Computed values

Within SevenNet-0 (machine-learned potential), ordered LaFeSi1.25Ge0.75 (space group Cm) is found to have a volume per atom of 18.5 Å³/atom.
Within GGA-PBEsol, Y4BiP3S4 (space group I-42m) is found to have a volume per atom of 20.1 Å³/atom.
Within HSE, K2SnBr4 (space group C2/m) is found to have a volume per atom of 36.4 Å³/atom.
MgSc2MnO6 (space group R-3) was studied in CHGNet 0.3.0 (machine-learned potential), where its volume per atom equals 11.0 Å³/atom.
Within MACE-MPA-0 (machine-learned potential), Ir2Co5 (space group R-3m) is found to have a volume per atom of 12.3 Å³/atom.
Within r²SCAN, Sc3GeS2 (space group P-3m1) is found to have a volume per atom of 18.9 Å³/atom.
Within PET-OMat-S (machine-learned potential), Ta2V2N3 (space group Fmmm) is found to have a volume per atom of 10.9 Å³/atom.
Experiment gives AuIn2 (Fm-3m) a volume of 22.91 Å³/atom (diffraction). AuIn2 (space group Fm-3m) was studied in r²SCAN, where its volume per atom equals 23.6 Å³/atom.